Simulation summary

SrTiO3 (I4/m) by DFT-PBEsol → volume per atom 13.9 A^3/atom; vs experimental value: SrTiO3 (Pm-3m): volume 11.85 Å³/atom (diffraction)